First-principles data

Crystal	Symmetry	Case	Method	Result	lab value
Mg5VO6	R-3m	-	r²SCAN	mean atomic volume 9.4 Å³ per atom	-
SiB5C	Cm	-	r2SCANh	theoretical band gap E_g 3.03 eV	-
bcc Bi	-	non-spin-polarized	r2SCAN+rVV10	mean atomic volume 30.6 Å³ per atom	Bi (R-3m): volume = 35.38 Å³/atom (diffraction)
Al2S3	P63mc	non-spin-polarized	r2SCAN+rVV10	mean atomic volume 19.6 Å³ per atom	-
Bi2Au3Cs3	Cmce	(010) slab	r²SCAN	surface energy γ 0.15 J/m²	-
Mg2P2O6·10H2O	P-1	-	r2SCAN+rVV10	net magnetization 0.00 Bohr magnetons per atom	-
AlGaCo	Cmmm	-	r²SCAN	density ρ 6.09 g/cc; decomposition energy ΔE_d (compound minus competing phases) 70 meV atom⁻¹; cohesive energy (E_coh) 4.01 eV per atom; density of states at the Fermi level 0.33 per eV per atom	-
Mn4B3N	P-6m2	-	r²SCAN	highest magnetic moment on any atom 1.64 μB; μ_0M 0.00 T; modulus of the electron spin polarization P(E_F) 3 %	-